Ra2MgSi2O7 [P-421m]
functional: r²SCAN
average volume per atom: 16.0 Å³/atom

hexagonal CsTiBO4 [P6_3mc]
functional: r²SCAN
average volume per atom: 15.5 Å³/atom

orthorhombic lanthanum cobaltite (LaCoO3) [Imma], non-spin-polarized
functional: r²SCAN
average volume per atom: 11.0 Å³/atom
experiment: LaCoO3 (Pm-3m): volume 11.15 Å³/atom (diffraction)

Ba2YTaO6 [Fm-3m]
functional: r²SCAN
average volume per atom: 15.1 Å³/atom

rhombohedral RbSrCl3 [R-3]
functional: r2SCAN+rVV10
average volume per atom: 35.2 Å³/atom

CuBr [Fddd]
functional: r²SCAN
average volume per atom: 22.3 Å³/atom
experiment: CuBr (F-43m): volume 23.03 Å³/atom (diffraction)

orthorhombic PaNiPt2 [Pnma], non-spin-polarized
functional: r²SCAN
average volume per atom: 16.9 Å³/atom

hexagonal MnRhP [P-62m]
functional: r²SCAN
average volume per atom: 13.4 Å³/atom

BaVN2I [C2221]
functional: r2SCAN+rVV10
average volume per atom: 22.4 Å³/atom

Ac2ThO4Br2 [I4/mmm]
functional: r2SCAN+rVV10
average volume per atom: 20.2 Å³/atom

S2N2 [P21/c]
functional: r²SCAN
average volume per atom: 17.7 Å³/atom

Be4(BO4)(PO4) [I-4]
functional: r²SCAN
average volume per atom: 7.5 Å³/atom

hexagonal LuScCo6B4 [P6/mmm]
functional: r²SCAN
average volume per atom: 10.2 Å³/atom

orthorhombic K3NbTe2S2 [Fmm2]
functional: r2SCAN+rVV10
average volume per atom: 33.9 Å³/atom

Si3Br2Cl5 [P-1]
functional: r2SCAN+D4
average volume per atom: 28.1 Å³/atom

La2Re2O7 [Fd-3m]
functional: r²SCAN
average volume per atom: 13.5 Å³/atom

PbLaO2Cl [I4mm]
functional: r2SCANh
average volume per atom: 21.0 Å³/atom

monoclinic Hf2B2O7 [C2/m]
functional: PBE
average volume per atom: 10.2 Å³/atom

wurtzite MgTe [P63mc]
functional: HSEsol
average volume per atom: 33.1 Å³/atom
experiment: volume 32.42 Å³/atom (diffraction)

K2PtTe [Cmcm]
functional: HSE06
average volume per atom: 33.7 Å³/atom

orthorhombic CaGeF6 [Imma]
functional: r²SCAN
average volume per atom: 20.8 Å³/atom

K3TiS4 [Pmm2]
functional: r2SCAN+rVV10
average volume per atom: 27.1 Å³/atom

RbLiZrF6 [Cmcm]
functional: r²SCAN
average volume per atom: 15.5 Å³/atom

rhombohedral LaAcSe2I2 [R-3m]
functional: HSEsol
average volume per atom: 39.2 Å³/atom